First-principles data

[DFT-PBEsol] sodium lanthanum titanium oxide (NaLaTi₂O₆) (I4̄2m), -2.4% (001) biaxial strain: lattice constant a = 5.275 Å, lattice constant c = 7.938 Å, density = 5.316 g/cm³, mean distance to the nearest neighbour = 2.035 Å, shortest distance from La to its first shell of neighbours = 2.440 Å, longest distance from La to its first shell of neighbours = 2.638 Å
[DFT-PBEsol] Ta3CN2 (Amm2), -1.2% biaxial strain in the (001) plane: lattice constant a = 2.877 Å, lattice constant b = 9.043 Å, lattice constant c = 5.218 Å, density = 14.26 g/cm³, mean distance to the nearest neighbour = 2.080 Å, shortest distance from C to its first shell of neighbours = 2.077 Å
[rev-vdW-DF2] Ga₂SbCl (P6̄m2): lattice constant a = 3.660 Å, lattice constant c = 19.75 Å, density = 4.301 g/cm³, mean distance to the nearest neighbour = 2.621 Å
[PBE+U] Ni₃AsF₁₂ (Im3̄m): lattice constant a = 7.727 Å
[DFT-PBE] CdIn₂GeO₆ (P6̄m2): lattice constant a = 3.527 Å, lattice constant c = 12.74 Å, density = 6.181 g/cm³, mean distance to the nearest neighbour = 2.016 Å, longest distance from Ge to its first shell of neighbours = 2.036 Å
[DFT-PBEsol] SnGeSi4N8 (Pm): lattice constant a = 7.827 Å, lattice constant b = 3.014 Å, lattice constant c = 7.959 Å, density = 4.217 g/cm³, mean distance to the nearest neighbour = 1.760 Å, β of the conventional cell = 119.3 °
[PBE+U] titanium iron oxide (Ti₂Fe₄O₉) (Cc): lattice constant a = 9.784 Å, lattice constant b = 5.140 Å, lattice constant c = 12.86 Å, β of the conventional cell = 93.90 °
[DFT-PBEsol] ordered CdS₀.₂₅Se₀.₂₅Te₀.₅ (P3m1), uniaxial strain ε = -1% along [0001]: lattice constant a = 4.418 Å, lattice constant c = 14.25 Å, density = 5.625 g/cm³, mean distance to the nearest neighbour = 2.656 Å, shortest distance from Cd to its first shell of neighbours = 2.520 Å, longest distance from Cd to its first shell of neighbours = 2.807 Å
[DFT-PBEsol] brookite (TiO₂): lattice constant a = 5.125 Å, lattice constant b = 9.175 Å, lattice constant c = 5.444 Å, density = 4.144 g/cm³, mean distance to the nearest neighbour = 1.879 Å, shortest distance from Ti to another atom = 1.861 Å; vs experimental value: a = 9.19 Å (oP24, on the paper's own axes), density = 4.119 g/cm³ (brookite, X-ray density)
[PBE+U] gadolinium iron gallium sulfide (Gd₃FeGaS₇) (P6₃): lattice constant a = 9.590 Å, lattice constant c = 6.238 Å; vs experimental value: a = 9.652 Å (powder XRD)
[DFT-PBEsol] intermetallic Pt₃NiAl₄ (R3), +1% (0001) biaxial strain: lattice constant a = 6.874 Å, lattice constant c = 8.239 Å, density = 11.11 g/cm³, mean distance to the nearest neighbour = 2.512 Å, shortest distance from Ni to its first shell of neighbours = 2.480 Å, longest distance from Ni to its first shell of neighbours = 2.595 Å
[DFT-PBEsol] barium nickel fluoride (BaNiF₄) (Cmc2₁), uniaxial strain ε = -1.5% along [100]: lattice constant a = 4.074 Å, lattice constant b = 14.41 Å, lattice constant c = 5.819 Å, density = 5.287 g/cm³, mean distance to the nearest neighbour = 2.078 Å, shortest distance from Ba to its first shell of neighbours = 2.595 Å; vs experimental value: BaNiF4 (Cmc21): a = 4.159, b = 14.492, c = 5.808 Å (296 K, diffraction, on the paper's own axes)
[PBE+D3(BJ)] B₂NP (Cmm2): lattice constant a = 2.824 Å, lattice constant b = 7.081 Å, lattice constant c = 5.030 Å, density = 2.199 g/cm³, mean distance to the nearest neighbour = 1.559 Å
[r2SCAN+D3(BJ)] CdSSe₄ (Pmn2₁), uniaxial strain ε = -0.8% along [100]: lattice constant a = 7.573 Å, lattice constant b = 7.162 Å, lattice constant c = 7.019 Å, density = 4.016 g/cm³, mean distance to the nearest neighbour = 2.348 Å, shortest distance from Se to its first shell of neighbours = 2.135 Å
[DFT-PBE] ordered Ge₀.₅Si₀.₅O₂ (Cmmm), uniaxial strain ε = +1% along [100]: lattice constant a = 6.187 Å, lattice constant b = 6.210 Å, lattice constant c = 2.791 Å, density = 5.101 g/cm³, mean distance to the nearest neighbour = 1.829 Å, shortest distance from O to its first shell of neighbours = 1.805 Å
[DFT-PBEsol] ordered TiSi₀.₅Ge₀.₅N₂O (P1), -1% (001) biaxial strain: lattice constant a = 5.113 Å, lattice constant b = 5.610 Å, lattice constant c = 5.723 Å, density = 3.227 g/cm³, mean distance to the nearest neighbour = 1.753 Å, shortest distance from Si to its first shell of neighbours = 1.647 Å
[DFT-PBEsol] InGa₂PSb₂ (Imm2), uniaxial strain ε = +0.8% along [100]: lattice constant a = 4.279 Å, lattice constant b = 4.280 Å, lattice constant c = 18.03 Å, density = 5.317 g/cm³, mean distance to the nearest neighbour = 2.565 Å, shortest distance from In to its first shell of neighbours = 2.576 Å
[DFT-PBEsol] yttrium aluminum gallium nitride (YAl₃Ga₂N₆) (P3m1), -3.6% (0001) biaxial strain: lattice constant a = 2.903 Å, lattice constant c = 14.91 Å, density = 6.001 g/cm³, mean distance to the nearest neighbour = 2.059 Å, shortest distance from Y to its first shell of neighbours = 2.276 Å, longest distance from Y to its first shell of neighbours = 2.278 Å
[DFT-PBE] lanthanum cobalt antimonide (La₅CoSb₃) (P6₃/mcm): lattice constant a = 9.562 Å, lattice constant c = 6.839 Å
[DFT-PBEsol] V2SnGe (Pmmm): lattice constant a = 3.421 Å, lattice constant b = 3.994 Å, lattice constant c = 4.603 Å, density = 7.743 g/cm³, mean distance to the nearest neighbour = 2.629 Å, shortest distance from V to its first shell of neighbours = 2.629 Å
[DFT-PBEsol] Ruddlesden-Popper Ba₂SnO₄: lattice constant a = 4.163 Å, lattice constant c = 13.27 Å, density = 6.603 g/cm³, mean distance to the nearest neighbour = 2.234 Å, shortest distance from O to its first shell of neighbours = 2.073 Å, longest distance from O to its first shell of neighbours = 2.082 Å; vs experimental value: a = 4.143 Å (neutron powder diffraction); Ba2SnO4 (I4/mmm): density = 6.4 g/cm³ (nanostructure, experimental, nanocrystalline powder, hydrostatic in toluene)
[DFT-PBE] ordered In₀.₂Ga₀.₂Al₀.₆N (R3m), +1% (0001) biaxial strain: lattice constant a = 3.249 Å, lattice constant c = 39.62 Å, density = 4.615 g/cm³, mean distance to the nearest neighbour = 1.934 Å, shortest distance from N to its first shell of neighbours = 1.873 Å, longest distance from N to its first shell of neighbours = 2.095 Å
[DFT-PBEsol] hafnium tungsten titanium oxide (Hf₂WTiO₈) (Pm), -0.8% (001) biaxial strain: lattice constant a = 4.732 Å, lattice constant b = 3.047 Å, lattice constant c = 9.610 Å, density = 8.588 g/cm³, mean distance to the nearest neighbour = 1.990 Å, shortest distance from W to its first shell of neighbours = 1.906 Å
[DFT-PBEsol] GaAlNAs (P3m1), +0.8% biaxial strain in the (0001) plane: lattice constant a = 3.548 Å, lattice constant c = 5.958 Å, density = 4.745 g/cm³, mean distance to the nearest neighbour = 2.088 Å, shortest distance from Ga to its first shell of neighbours = 1.969 Å, longest distance from Ga to its first shell of neighbours = 1.969 Å